Computed values

## Zn2SiO4 (R-3, rhombohedral), Au_Zn (site 1 of 2), sublattice concentration 1/12
r²SCAN+D3(BJ) results
theoretical largest energy gap near the Fermi level: 2.127 eV
theoretical ε(lowest unoccupied) − ε(highest occupied): 0.631 eV
observed: undoped Zn2SiO4 (willemite, R-3): band gap = 5.4 eV

## In4GaAl3P8 (Cm, monoclinic), neutral V_In (site 3 of 3), calculated in a cell of 32 atoms
DFT (PBEsol) results
remark: doubtful: the moment doesn't fit the electron count, so bands are partly filled on this k-mesh
theoretical largest energy gap near the Fermi level: 0.446 eV
theoretical ε(lowest unoccupied) − ε(highest occupied): 0.000 eV

## Nb2Ir2GaBi (Fdd2, orthorhombic), Pd_Ir, sublattice concentration 1/8
hybrid DFT (HSE06) results
theoretical largest energy gap near the Fermi level: 1.017 eV
theoretical ε(lowest unoccupied) − ε(highest occupied): 0.000 eV

## NbSe2ICl (P-1), neutral I-on-Cl antisite, 30-atom cell
r²SCAN+D3(BJ) results
theoretical largest energy gap near the Fermi level: 1.127 eV
theoretical ε(lowest unoccupied) − ε(highest occupied): 1.127 eV

## Mg2V2O7 (C2/c, monoclinic), Cu_Mg, sublattice concentration 1/8
hybrid DFT (HSE06) results
theoretical largest energy gap near the Fermi level: 3.885 eV
theoretical ε(lowest unoccupied) − ε(highest occupied): 3.885 eV
total magnetization of the cell: 1 Bohr magnetons
maximum site-projected spin moment: 0.778 Bohr magnetons

## In3Al3P5Sb (Pm, monoclinic), Pb_In (next to 4 P), sublattice concentration 1/6
hybrid DFT (HSE06) results
theoretical largest energy gap near the Fermi level: 0.423 eV
theoretical ε(lowest unoccupied) − ε(highest occupied): 0.000 eV

## CuSiO3 (P2_1/m, monoclinic), Ni_Cu, sublattice concentration 1/6
rev-vdW-DF2 results
remark: not the ground state
theoretical largest energy gap near the Fermi level: 1.323 eV
theoretical ε(lowest unoccupied) − ε(highest occupied): 0.090 eV
observed: undoped CuSiO3 (dehydrated dioptase, R-3): band gap = 3.52 eV (powder, 300 K, UV-VIS reflectance)

## BaSr2AlO4F (I4/mcm, tetragonal), Cd_Sr, sublattice concentration 1/8
hybrid DFT (HSE06) results
theoretical largest energy gap near the Fermi level: 4.727 eV
theoretical ε(lowest unoccupied) − ε(highest occupied): 4.727 eV

## SnS2 (I4_1/amd, tetragonal), Si_Sn, sublattice concentration 1/8
DFT (PBEsol) results
theoretical largest energy gap near the Fermi level: 0.842 eV
theoretical ε(lowest unoccupied) − ε(highest occupied): 0.842 eV
observed: undoped SnS2 (CdI2 type, P-3m1): band gap = 2.22 eV (single crystal, 300 K, indirect, allowed transitions, optical absorption)

## MnHgC4N4S4 (I-4, tetragonal)
r²SCAN+rVV10 results
remark: doubtful: it relaxed to a cell whose proportions differ from the given one's by over 8%
theoretical largest energy gap near the Fermi level: 2.208 eV
theoretical ε(lowest unoccupied) − ε(highest occupied): 2.208 eV

## MgO, Sn_Mg, sublattice concentration 1/16
optB88-vdW results
theoretical largest energy gap near the Fermi level: 2.483 eV
theoretical ε(lowest unoccupied) − ε(highest occupied): 2.483 eV
observed: undoped MgO (cubic, Fm-3m): band gap = 7.5 eV

## Ag3NbSe2Te2 (Cmm2, orthorhombic)
HISS results
theoretical largest energy gap near the Fermi level: 1.938 eV
theoretical ε(lowest unoccupied) − ε(highest occupied): 1.938 eV

## Ag4TiTe4 (I-42m, tetragonal), Hf_Ti, sublattice concentration 1/4
GW (G₀W₀@PBEsol) results
theoretical largest energy gap near the Fermi level: 2.129 eV
theoretical ε(lowest unoccupied) − ε(highest occupied): 2.129 eV

## velikite (Cu2HgSnS4), Ge_Sn, sublattice concentration 1/4
PBEsol0 results
theoretical largest energy gap near the Fermi level: 1.321 eV
theoretical ε(lowest unoccupied) − ε(highest occupied): 1.321 eV
observed: undoped Cu2HgSnS4 (I-42m): band gap = 0.9 eV (powder, diffuse reflectance)

## Cd3ZnSSe3 (P3m1, trigonal)
GW (G₀W₀@r²SCAN) results
theoretical largest energy gap near the Fermi level: 1.593 eV
theoretical ε(lowest unoccupied) − ε(highest occupied): 1.593 eV

## monoclinic Ag2CO3, Be_C, sublattice concentration 1/6
DD-r²SCANH results
theoretical largest energy gap near the Fermi level: 1.575 eV
theoretical ε(lowest unoccupied) − ε(highest occupied): 0.676 eV
observed: undoped Ag2CO3 (monoclinic, P21/m): band gap = 2.5 eV

## Ba2BiTaO6 (R-3, rhombohedral), Nb_Bi, sublattice concentration 1/4
r²SCAN+rVV10 results
theoretical largest energy gap near the Fermi level: 1.326 eV
theoretical ε(lowest unoccupied) − ε(highest occupied): 0.203 eV
observed: Ba2BiTaO6 (R-3): band gap = 3.2 eV (film, 40 nm, optical absorption)

## SnGeBi2Te5 (R3m, rhombohedral), neutral V_Bi (site 2 of 2), calculated in a cell of 36 atoms
rVV10 results
theoretical largest energy gap near the Fermi level: 0.286 eV
theoretical ε(lowest unoccupied) − ε(highest occupied): 0.000 eV

## chalcopyrite ZnSiP2 (I-42d), Ru substituting for Zn, 6.25% Ru
hybrid DFT (HSE06) results
remark: doubtful
theoretical largest energy gap near the Fermi level: 0.990 eV
observed: undoped ZnSiP2 (chalcopyrite, I-42d): band gap = 2.07 eV (298 K, pseudodirect, possibly indirect)

## Ga8TeSe6S (P3m1), neutral Se vacancy (site 2 of 6), 48-atom cell
HISS results
theoretical largest energy gap near the Fermi level: 0.844 eV
theoretical ε(lowest unoccupied) − ε(highest occupied): 0.844 eV

## SnGe3Te4 (Pm, monoclinic), Cu_Ge (site 2 of 3), sublattice concentration 1/12
hybrid DFT (HSE06) results
theoretical largest energy gap near the Fermi level: 0.449 eV
theoretical ε(lowest unoccupied) − ε(highest occupied): 0.000 eV

## Ga6P2As3Sb (Pmm2, orthorhombic), In_Ga (site 1 of 4), sublattice concentration 1/12
mTASK results
theoretical largest energy gap near the Fermi level: 1.108 eV
theoretical ε(lowest unoccupied) − ε(highest occupied): 1.108 eV

## BeZn3Te4 (I-42m), P substituting for Te, 1 in 16
PBEsol+D3(BJ) results
theoretical largest energy gap near the Fermi level: 1.717 eV
theoretical ε(lowest unoccupied) − ε(highest occupied): 0.000 eV

## SnGe2Si3N8 (Imm2, orthorhombic), P_N (next to 2 Ge and 2 Si), sublattice concentration 1/16
hybrid DFT (HSE06) results
theoretical largest energy gap near the Fermi level: 1.709 eV
theoretical ε(lowest unoccupied) − ε(highest occupied): 1.709 eV